Simulation summary

Calculations on tetragonal perovskite barium titanate (under biaxial strain of +1.5% in the (001) plane, other dimensions fixed) with GW (G0W0@PBE) yield a calculated band gap of 3.25 eV. In the lab, unstrained BaTiO3 (tetragonal, P4mm) shows a band gap of 3.3 eV.

With HSE06, we obtain for a sheet of ScCl3 an IP of 9.16 eV.

Calculations on GaFe3Ti2 [P6_3/mmc, No. 194] (cell parameters taken from Zr2Fe3Ga) with PBEsol (remark: doubtful) yield a density of states within about 0.4 eV of the Fermi energy of 0.823 states/eV per atom, a spin polarization near the Fermi level of -4.16 % and a largest on-site spin moment of 1.868 Bohr magnetons.

With PBE+D3(BJ), we obtain for cubic perovskite cesium magnesium fluoride an average volume per atom of 14.9 A^3/atom.

With r²SCAN, we obtain for SnCo3W3GeSi2 [Pm, No. 6] a density of states within about 0.2 eV of the Fermi energy of 0.557 states/eV per atom.

With LDA, we obtain for Mo4SeTe7 [P3m1, No. 156] (-0.5% axial strain in the [1-100] direction) an average volume per atom of 24.0 A^3/atom.

With PBEsol, we obtain for barium iron niobate [P4/mmm, No. 123] (-0.8% (110) biaxial strain) an average volume per atom of 13.0 A^3/atom.

With PET-OMat-S (machine-learned potential), we obtain for CrMnPBi [P3m1, No. 156] (remark: without LO-TO splitting) a highest optical phonon frequency at Γ of 327 cm^-1.

Calculations on potassium iodide [Cmcm, No. 63] (cell parameters taken from TlI) with HSE06@PBE yield a calculated band gap of 4.68 eV. When unstrained KI (Fm-3m) is measured, the optical gap is 5.8 eV (lowest absorption peak).

With PBE, we obtain for barium carbonate [C2/m, No. 12] an E_f of -2.23 eV per atom. When BaCO3 (witherite, Pnma) is measured, the formation enthalpy is -1216.3 kJ/mol, or -2.5212 eV/atom (298 K).

With PBEsol, we obtain for Cd3Zn3S5Se [P3m1] an elastic stiffness constant C13 of 45.80 GPa, an elastic stiffness constant C33 of 119.6 GPa, an elastic stiffness constant C44 of 18.87 GPa, a ν (Hill average) of 0.348, a polycrystalline longitudinal elastic wave velocity v_l of 4.502 km s⁻¹ and a polycrystalline shear wave velocity of 2.176 km s⁻¹.

With EAM (force field), we obtain for Ag3Cu3Al2 [R-3m] (-3.6% biaxial strain in the (0001) plane, other dimensions held) a strain-induced change in total energy of 27.42 meV/atom and a mean in-plane stress σ_∥ (positive = tensile) of -8.738 GPa.

With revPBE, we obtain for Mo2ZrHfN4 [Cm, No. 8] (remark: doubtful: it includes the strain energy of another functional's geometry) an energy difference ΔE with respect to the Pmm2 arrangement having 46% dissimilar-atom pairs of -174.5 meV/atom.

Calculations on Ti2HfSiO8 [Pmmm, No. 47] (at p = 2.5 GPa) with LAK yield a calculated band gap of 1.78 eV.

With PBE, we obtain for ZnMgSSe [R3m, No. 160] (cell parameters taken from MgCdSSe) a calculated E_g (direct) of 0.989 eV.

With r²SCAN, we obtain for MnAg2Si2O6 [Fdd2, No. 43] a total magnetic moment per atom of 0.45 μB/atom.